We ran r2SCAN+rVV10 on the point defect Sb_Te in Mo2WS5Te [P3m1, #156] (1 in 7) (remark: doubtful: the moment doesn't fit the electron count, so bands are partly filled on this k-mesh) and found that its net spin magnetisation per cell is 0.757 μB and its largest single-site spin moment (m_max) is 0.096 μB.
When Al substituting for Nb in C15 NbCr2 [Fd-3m] (1 in 8) is calculated with DFT (r2SCAN), the unit-cell edge length a is 6.886 Å, the average of the 16 shortest interatomic distances from the doping site is 2.856 Å and the volume change per atom is -1.210 %.
When ZnCo3(10-10) surface [R-3m, #166] (5.8 Å film) is calculated with hybrid DFT (HSE06), the workfunction is 4.1 eV.
We ran HSE12s on Ti2PbO5(100) surface [Pmmn, #59] (9.3 Å film) and found that its calculated Eg is 4.2 eV.
When B19 RhMo(001) surface [Pmma, #51] (14.3 Å film) is calculated with hybrid DFT (HSE06) (remark: doubtful: it includes the strain energy of another functional's geometry), the surface energy σ is 2.4 J/m2.
When In4AuBa2Ge3 [P-4m2, #115] is calculated with r2SCAN+SOC, the average DOS within approximately ±0.4 eV of the Fermi level is 0.351 states/eV per atom.
We ran MACE-MPA-0 (machine-learned potential) on the point defect Na_Nb in CuAu-type IrNb (1 in 16) and found that its energy of substitution is 2.7 eV.
When a thin film exposing the (11-20) face of Al4Ni2RhIr (about 8 Å thick ({110} on the underlying cubic axes), with Co for the outermost Al) is calculated with DFT-PBEsol, the workfunction is 5.1 eV.
We ran PET-MAD-S 1.6 (machine-learned potential) on ZnPdBaSb2 [P4/nmm, #129] and found that its ΔHf is -0.8 eV/atom.
When NiS2 [P21/c] is calculated with HISS, the calculated Eg is 2.1 eV. In experiments on NiS2 (cubic pyrite, Pa-3), the band gap is 0.3 eV (300 K, optical studies).
We ran TM on ZnIrCrTi(110) surface [F-43m, #216] (10.7 Å film) (remark: doubtful: it includes the strain energy of another functional's geometry) and found that its surface energy σ is 2.8 J/m2.
When Cd2AlIn3O8 [R-3m] is calculated with DFT (r2SCAN), the average electron effective mass is 0.23 m0.
We ran vdW-DF2 on the (010) surface of HfCoSi [Pnma] (7.6 Å film) and found that its average DOS within approximately ±0.2 eV of the Fermi level is 0.775 states/eV per atom.
We ran DFT (r2SCAN) on Ga2Ni2YMg(10-10) surface [P-3m1, #164] (7.2 Å film) and found that its workfunction is 4.0 eV.
When Zn3Rh2IrZr3 [P31m, #157] is calculated with DFT (r2SCAN), the average DOS within approximately ±0.4 eV of the Fermi level is 0.686 states/eV per atom.
We ran HSE06+D3 on a freestanding sheet of strontium iodide [R-3m, #166] (2 layers) and found that its EA is 2.3 eV.